## LiTe2Y in P3m1, #156
HSE06 results
computed minimum direct band gap: 2.955 eV
harmonic mean of the directional hole effective masses: 0.356 m0

## Al2CuLi4Zn in Cmmm, #65
r²SCAN results
ΔHf: -0.10 eV atom⁻¹

## K2O5S2 in P21/m, #11
SOGGA results
atomic volume: 17.6 A^3/atom
lab value: volume 17.50 Å³/atom (diffraction)

## Au2P2Se3Te in P1, #1
r2SCAN+D3(BJ) results
ΔHf: -0.03 eV atom⁻¹

## LuGeS in P4/nmm
GGA-PBEsol results
bulk elastic modulus: 91 GPa

## InKSTe in Cc, #9
GGA-PBEsol results
ΔHf: -0.78 eV atom⁻¹

## spinel CdIn2O4
MS1 results
atomic volume: 14.2 A^3/atom
lab value: volume 13.75 Å³/atom (diffraction)

## HfZr5As8 in I-4
r²SCAN results
density ρ: 7.556 g/cm^3
mean distance to the closest neighbouring atom: 2.775 Å
lattice parameter a: 8.154 Å
c: 8.158 Å
average bond length from Hf to its 8 closest atoms: 2.810 Å
average bond length from Zr to its 8 closest atoms: 2.826 Å

## Li3SbSe4 in I-42m, #121
B1WC results
computed energy band gap: 2.48 eV

## HfMoN3Nb in P312, #149
GGA-PBEsol results
ΔHf: -1.14 eV atom⁻¹

## Ag2AlCu2InZr2 in P-4m2, #115, with the lattice vectors of Zr2Pd2Ag2InAl
GGA-PBEsol results
room-temperature resistivity: 27.1 μΩ·cm

## AgAl2ClO3 in Cm, #8
GGA-PBEsol results
ΔHf: -2.08 eV atom⁻¹

## Cs4BeSb2 in R-3m
r²SCAN results
wavenumber of the lowest-lying optical phonon at the Brillouin zone centre (negative if imaginary): 24.70 cm^-1
orientationally averaged electronic relative permittivity εr,∞: 4.535
isotropically averaged refractive index n(λ → ∞): 2.130

## AuPt2Zn3 in P4/mmm, #123
WC results
near-Fermi-level density of states (DOS, window half-width ≈ 0.2 eV): 0.264 states/eV per atom

## Cs3Li2P2Rb in Pm, #6
GGA-PBEsol results
wavenumber of the lowest-lying optical phonon at the Brillouin zone centre (negative if imaginary): 38.40 cm^-1

## InGaTe2 in P4/mmm, at 3 GPa
AM05 results
near-Fermi-level density of states (DOS, window half-width ≈ 0.2 eV): 0.431 states/eV per atom

## Ga3AlP2Sb2 in Cmm2, +3% uniaxial strain along [001]
SevenNet-0 (machine-learned potential) results
energy relative to the unstrained structure: 3.623 meV atom⁻¹
longitudinal stress in uniaxial tension (+) or compression (−): 1.593 GPa

## BCuOSe in Cc, #9, at a pressure of 3 GPa
GGA-PBEsol results
atomic volume: 12.2 A^3/atom

## O5S3Sc4 in Cm, #8
r²SCAN results
atomic volume: 16.2 A^3/atom

## BBe2F2FrO3 in R32, #155
GGA-PBEsol results
wavenumber of the lowest-lying optical phonon at the Brillouin zone centre (negative if imaginary): 61.27 cm^-1
orientationally averaged electronic relative permittivity εr,∞: 2.423
isotropically averaged refractive index n(λ → ∞): 1.556
extraordinary minus ordinary refractive index: -0.063

## CrCu3Te4 in P-43m, #215
MACE-MPA-0 (machine-learned potential) results
Poisson's ratio (Voigt–Reuss–Hill average): 0.258
longitudinal sound velocity vl (polycrystalline): 2.722 km s⁻¹
polycrystalline shear wave velocity: 1.555 km s⁻¹
θD from elastic constants: 171.7 K

## Ca5VO6 in C2/m, -2% uniaxial strain along [010]
vdW-DF-C09 results
remark: not the ground state
largest local magnetic moment (spin contribution): 2.496 μB

## Pd2ZnZr3 in P4mm, #99
MACE-MPA-0 (machine-learned potential) results
elastic stiffness coefficient c44: 52.14 GPa
Poisson's ratio (Voigt–Reuss–Hill average): 0.364
longitudinal sound velocity vl (polycrystalline): 4.621 km s⁻¹
polycrystalline shear wave velocity: 2.136 km s⁻¹
θD from elastic constants: 269.3 K

## H2ILa in R-3m, #166
DD-RSH-CAM results
computed minimum direct band gap: 3.949 eV